Simulation summary

crystal & symmetry & system & experiment & method & remark & calculated minimum direct energy gap [eV] \\
\hline
CuAsO$_2$ & Immm & pressure: 4 GPa & - & DFT-LDA & - & 0.780 \\
W$_2$Te$_3$S & - & freestanding sheet, under an in-plane biaxial strain of +1.5% & - & hybrid DFT (HSE06) & - & 1.629 \\
MgBi$_2$HfO$_6$ & R3 & - & - & DFT (r2SCAN) & - & 3.597 \\
Sb2S3 & - & sheet, +2.4% biaxial strain in its plane & - & HSE06@PBE & - & 2.033 \\
Rb$_2$NaBiCl$_6$ & P4/mmm & - & - & AM05 & - & 1.553 \\
SnZn5S6 & P3m1 & - & - & revPBE & - & 1.033 \\
Tl$_2$InI$_3$ & Cmmm & - & - & PW91 & - & 1.356 \\
Hf$_4$CoIr$_3$Sb$_4$ & P$\bar{4}$3m & uniaxially strained by -3% along [111] & - & DFT (PBEsol) & - & 0.977 \\
SiO$_2$ & C2/c & uniaxially strained by -4.5% along [010] & unstrained SiO2 (P42/mnm): optical gap = 8.75 eV (single crystal, 290 K, optical absorption threshold) & PBE+D3(BJ) & - & 5.826 \\
Cd$_3$MgSn$_2$O$_8$ & Pm & +2% biaxial (100) strain at constant perpendicular cell length & - & DFT (PBEsol) & - & 0.792 \\
HfGeO4 & P-4m2 & on the lattice of HfZrO4 & - & DFT (PBEsol) & doubtful: the gap is so narrow that the bands may be crossed or inverted & 0.136 \\
Sn$_2$WO$_5$ & C2/m & - & - & HSE06@PBE & - & 3.663 \\